Formula & Space group & Functional & Result & measured \\
\hline
GaIn7AsSb7 & No. 8 & PET-OMat-S (machine-learned potential) & G_Hill 19.25 GPa; isotropic Young's modulus in the Voigt–Reuss–Hill (VRH) scheme 49.43 GPa & - \\
TiHfSi2O8 & No. 119 & MACE-MPA-0 (machine-learned potential) & G_Hill 98.33 GPa; isotropic Young's modulus in the Voigt–Reuss–Hill (VRH) scheme 255.5 GPa; c11 364.8 GPa; c12 88.66 GPa; c13 143.3 GPa; c33 453.4 GPa & - \\
InSb & - & r²SCAN & G_Hill 22.15 GPa; isotropic Young's modulus in the Voigt–Reuss–Hill (VRH) scheme 56.59 GPa; c11 62.16 GPa; c12 32.44 GPa; c44 28.96 GPa; ν_H 0.277 & shear modulus 22.1 GPa (isotropic average of measured elastic constants), Young's modulus 61.9 GPa (zincblende, isotropic polycrystal average), C11 67.2 GPa (zincblende, 298 K), C12 36.45 GPa (single crystal, 300 K), C44 30.2 GPa (ZnS type, single crystal, adiabatic), Poisson's ratio 0.27 (sphalerite) \\
InCr3N & No. 221 & MACE-MPA-0 (machine-learned potential) & G_Hill 67.06 GPa; isotropic Young's modulus in the Voigt–Reuss–Hill (VRH) scheme 170.0 GPa; c11 203.2 GPa; c12 81.06 GPa; c44 71.37 GPa; ν_H 0.267 & - \\
Cd5MgSe3Te3 & No. 156 & PET-OMAD-S (machine-learned potential) & G_Hill 13.23 GPa; isotropic Young's modulus in the Voigt–Reuss–Hill (VRH) scheme 36.06 GPa; c11 65.80 GPa; c12 34.95 GPa; c13 30.44 GPa; c33 70.42 GPa & - \\
Se & No. 152 & LDA & G_Hill 26.46 GPa; isotropic Young's modulus in the Voigt–Reuss–Hill (VRH) scheme 64.79 GPa; c11 53.70 GPa; c12 15.13 GPa; c13 35.25 GPa & shear modulus 9 GPa, Young's modulus 23.4 GPa (trigonal, isotropic value calculated from elastic data), C11 18.7 GPa (hexagonal, single crystal, 300 K), C12 6.6 GPa (at room temperature, on a single crystal), C13 25.2 GPa (trigonal, single crystal, 298 K) \\
Ga2PAs & P3m1 & GGA-PBEsol & G_Hill 47.33 GPa; isotropic Young's modulus in the Voigt–Reuss–Hill (VRH) scheme 117.8 GPa; c11 146.5 GPa; c12 48.98 GPa; c13 32.34 GPa & - \\
ε-InSe & - & PET-OMat-S+D3(BJ) (machine-learned potential) & G_Hill 14.90 GPa; isotropic Young's modulus in the Voigt–Reuss–Hill (VRH) scheme 38.19 GPa; c11 62.87 GPa; c12 23.52 GPa; c13 14.41 GPa; c33 40.76 GPa & - \\